The (010) surface of Cd4SeTe3 (space group Cm) (4.6 Å film) was studied in DFT (PBE), where its theoretical E$_g$ (direct) equals 2.141 eV. As measured, bulk BaBiClO2 (Cmcm) has a band gap of 3.71 eV (powder, UV-vis diffuse reflectance). The (100) facet of orthorhombic BaBiClO$_2$ (space group Cmcm) (slab thickness = 11.6 Å) was studied in r²SCANh, where its theoretical E$_g$ (direct) equals 3.060 eV. The (11$\bar{2}$0) facet of trigonal Al$_3$NP$_2$ (space group P3m1) (slab thickness = 3.6 Å) was studied in DFT (PBEsol), where its theoretical E$_g$ (direct) equals 1.827 eV. Within PBE0@PBE, the (001) facet of orthorhombic GeMgO$_2$ (space group Pnma) (slab thickness = 15.1 Å) is found to have a theoretical E$_g$ (direct) of 3.038 eV. Within BLYP, trigonal LaO$_3$Y (space group P3m1) is found to have a theoretical E$_g$ (direct) of 4.481 eV. When O4TaY (C2/c) is measured, the optical gap is 5.0 eV (single crystal, absorption edge from Tauc plots of polarized transmittance). M'-O$_4$TaY (space group P2/c) was studied in HSE06@PBE, where its theoretical E$_g$ (direct) equals 6.313 eV. InGa2As3 (space group Imm2) was studied in DFT (PBEsol), where its theoretical E$_g$ (direct) equals 0.186 eV. The (11$\bar{2}$0) facet of trigonal ordered In$_{0.5}$Ga$_{0.5}$As$_{0.5}$Sb$_{0.5}$ (space group P3m1) (slab thickness = 8.7 Å) was studied in DFT (PBE), where its theoretical E$_g$ (direct) equals 0.916 eV. Within PBE+D3(BJ), a sheet of Hf2ZrS5Se (space group Cm) (2 layers) is found to have a theoretical E$_g$ (direct) of 0.951 eV. Measurements on CdZn3O4 (alloy, P63mc) find a band gap of 2.46 eV (film, near-band-edge luminescence). Within RPBE+D3, the (11-20) surface of CdZn3O4 (space group P3m1) (8.4 Å film) is found to have a theoretical E$_g$ (direct) of 1.028 eV. Within HSEsol, the (010) surface of In3GaN4 (space group Cm) (5.2 Å film) is found to have a theoretical E$_g$ (direct) of 1.418 eV. Measurements on bulk ZnSiP2 (chalcopyrite, I-42d) find a smallest direct gap of 2.96 eV (298 K, at Gamma). The (110) surface of chalcopyrite ZnSiP2 (space group I-42d) (17.2 Å film) was studied in HSE06@PBE, where its theoretical E$_g$ (direct) equals 1.847 eV. The (010) facet of monoclinic ordered Al$_{0.75}$In$_{0.25}$P$_{0.5}$Sb$_{0.5}$ (space group Cm) (slab thickness = 4.2 Å) was studied in HSEsol, where its theoretical E$_g$ (direct) equals 2.458 eV. The (101) surface of KInTe2 (space group I4/mcm) (8.5 Å film) was studied in DFT (PBE), where its theoretical E$_g$ (direct) equals 1.486 eV. Within DFT (PBE), CaHfO2Te (space group I4mm) (remark: doubtful: the gap is so narrow that the bands may be crossed or inverted) is found to have a theoretical E$_g$ (direct) of 1.707 eV. The (11$\bar{2}$0) facet of rhombohedral ordered In$_{0.6}$Ga$_{0.2}$Al$_{0.2}$As (space group R3m) (slab thickness = 8.4 Å) was studied in DFT (PBE), where its theoretical E$_g$ (direct) equals 1.269 eV. A sheet of Y2Se3 (space group R-3m) (3 layers) was studied in HSE03, where its theoretical E$_g$ (direct) equals 2.877 eV. Within DFT-LDA, an atomically thin sheet of monoclinic ordered Cd$_{0.5}$Zn$_{0.5}$Cl$_2$ (space group C2/m) (1 layer thick) is found to have a theoretical E$_g$ (direct) of 3.821 eV. Within HSE06@PBE, the (001) facet of monoclinic O$_4$WZn (space group P2/c) (slab thickness = 10.0 Å) is found to have a theoretical E$_g$ (direct) of 5.292 eV. The (11$\bar{2}$0) facet of trigonal ordered In$_{0.5}$Al$_{0.5}$As$_{0.5}$Sb$_{0.5}$ (space group P3m1) (slab thickness = 10.8 Å) was studied in DFT (PBEsol), where its theoretical E$_g$ (direct) equals 0.905 eV. When bulk AgGaSe2 (chalcopyrite, I-42d) is measured, the band gap is 1.8 eV (298 K). Within PW91, the (110) facet of chalcopyrite AgGaSe$_2$ (slab thickness = 8.6 Å) is found to have a theoretical E$_g$ (direct) of 1.325 eV. Measurements on bulk AlAs (zincblende, F-43m) find a smallest direct gap of 2.95 eV (300 K). Within HSEsol, the (110) surface of zinc-blende AlAs (space group F-43m) (14.1 Å film) is found to have a theoretical E$_g$ (direct) of 2.038 eV. When bulk In2O3 (Ia-3) is measured, the band gap is 2.95 eV (ceramic, diffuse reflectance). The (100) surface of In2O3 (space group Pbcn) (16.0 Å film) was studied in DFT (PBE), where its theoretical E$_g$ (direct) equals 0.952 eV. The (010) facet of monoclinic ordered Ga$_{0.25}$Al$_{0.75}$P$_{0.25}$As$_{0.75}$ (space group Cm) (slab thickness = 6.0 Å) was studied in HSE06@PBE, where its theoretical E$_g$ (direct) equals 1.059 eV. When bulk HfO2 (phase not stated) is measured, the smallest direct gap is 5.9 eV. Within DFT-LDA, the (100) facet of rutile HfO$_2$ (space group P4$_2$/mnm) (slab thickness = 4.8 Å) is found to have a theoretical E$_g$ (direct) of 4.412 eV. Within DFT (PBE), a slab model of the (001) surface of ordered Hf$_{0.5}$Zr$_{0.5}$O$_2$ (~7 Å thick ({100} of the parent tetragonal lattice)) is found to have a theoretical E$_g$ (direct) of 3.774 eV. Experiment gives bulk ScN (rock-salt, Fm-3m) a smallest direct gap of 2.1 eV. The (001) surface of rock-salt ScN (space group Fm-3m) (9.0 Å film) was studied in HSE06 hybrid DFT, where its theoretical E$_g$ (direct) equals 1.075 eV. Experimentally, HfSe2 (P-3m1) has a smallest direct gap of 2.02 eV (1T, reflectivity). CdI2-type HfSe$_2$ was studied in HSE06@PBE, where its theoretical E$_g$ (direct) equals 2.262 eV. A sheet of Bi3SbTe6 (space group Cm) (2 layers) was studied in r²SCAN+D3(BJ), where its theoretical E$_g$ (direct) equals 0.694 eV. Within PBE+D3(BJ), the (101) facet of tetragonal ordered Sr$_{0.5}$Ca$_{0.5}$F$_2$ (space group P4/mmm) (slab thickness = 6.5 Å) is found to have a theoretical E$_g$ (direct) of 6.553 eV. As measured, GaSe (P63mc) has a band gap of 3.5 eV (film, 1 layer, 77 K, scanning tunnelling spectroscopy). An atomically thin sheet of δ-GaSe (2 layers thick) was studied in r²SCAN+D3(BJ), where its theoretical E$_g$ (direct) equals 2.082 eV. Experimentally, BN (hexagonal (layered), P63/mmc) has a smallest direct gap of 6.42 eV (film, 300 K, photocurrent excitation spectroscopy). An atomically thin sheet of hexagonal BN (space group P$\bar{6}$m2) (1 layer thick) was studied in rev-vdW-DF2, where its theoretical E$_g$ (direct) equals 4.731 eV.